Simulation summary

Q: What does r2SCAN give for B20 CoSi in P213?
A: The cell volume per atom is 10.5 Å^3/atom.

Q: What does EAM (force field) give for bcc iron in Im-3m (started as bcc)?
A: The cell volume per atom is 11.8 Å^3/atom.
Experiment gives it a volume of 11.76 Å³/atom (298 K, diffraction).